Task: estimate the r²SCAN result for SiGa in Amm2, no. 38.
Answer: heat of formation 0.32 eV atom⁻¹

Q: What does PBEsol give for SrGeNb2O8 in C2/m, no. 12 (biaxially strained by -3% in the (001) plane)?
A: The cell volume per atom is 14.4 Å3/atom.

Task: estimate the r²SCAN result for Pt2Au in P-3m1, no. 164 (lattice parameters set to IrPt2 values).
Answer: average DOS within approximately ±0.2 eV of the Fermi level 1.122 states/eV per atom and ⟨vF⟩ 4.312 10⁵ m/s

Q: What does r2SCAN+rVV10 give for MoNa2Br6 in R-3, no. 148?
A: The cell volume per atom is 28.3 Å3/atom.

Task: estimate the PET-OMat-S (machine-learned potential) result for Ga3Co2Ru in P4/mmm, no. 123.
Answer: cell volume per atom 12.7 Å3/atom

Task: estimate the PBEsol result for V3C2N in C2/m, no. 12 (remark: doubtful: it relaxed to a cell whose proportions differ from the given one's by over 8%).
Answer: average DOS within approximately ±0.4 eV of the Fermi level 0.608 states/eV per atom and highest Gamma-point phonon wavenumber of the calculated cell 734.2 cm-1

Q: What does PBEsol give for Co2LaGeSi in I4mm, no. 107?
A: The ρλ perpendicular to the c-axis is 18.57 10⁻¹⁶ Ω m², the ρλ along the c-axis is 8.984 10⁻¹⁶ Ω m², the Poisson's ratio (Voigt–Reuss–Hill average) is 0.258, the vL (polycrystal) is 5.532 km s⁻¹, the S-wave velocity of the polycrystalline material is 3.161 km s⁻¹ and the θD from the mean sound velocity is 414.6 K.

Task: estimate the PBEsol result for Sc2PBi in P63/mmc, no. 194 (biaxially strained by +0.5% in the (11-20) plane).
Answer: cell volume per atom 21.7 Å3/atom

Q: What does r²SCAN give for A15 IrV3 in Pm-3n, no. 223 (-3% axial strain in the [001] direction)?
A: The cell volume per atom is 13.2 Å3/atom.
As measured, unstrained IrV3 (Pm-3n) has a volume of 13.70 Å³/atom (diffraction).

Q: What does r²SCAN give for ZnCd4Te5 in Imm2, no. 44?
A: The heat of formation is -0.56 eV atom⁻¹.

Q: What does r²SCAN give for K2SCl4Br2 in I4/m, no. 87?
A: The electron effective mass is 0.55 m_0.

Task: estimate the PBEsol result for Hf2ScKO6 in Imm2, no. 44.
Answer: electron effective mass 1.60 m_0

Q: What does PET-OMat-S (machine-learned potential) give for Al3Rh2Ir in Cmmm, no. 65?
A: The heat of formation is -1.04 eV atom⁻¹.

Q: What does r²SCAN give for Al3GaInP5 in Imm2, no. 44?
A: The cell volume per atom is 21.4 Å3/atom.

Q: What does HSE06 give for Y3LaSb2Se2 in Pm, no. 6 (biaxially strained by -1.5% in the (100) plane)?
A: The calculated Eg is 0.00 eV.

Q: What does PBEsol give for CsKZrF6 in P312 (remark: without LO-TO splitting)?
A: The highest-frequency Γ mode without LO–TO splitting is 559 cm-1.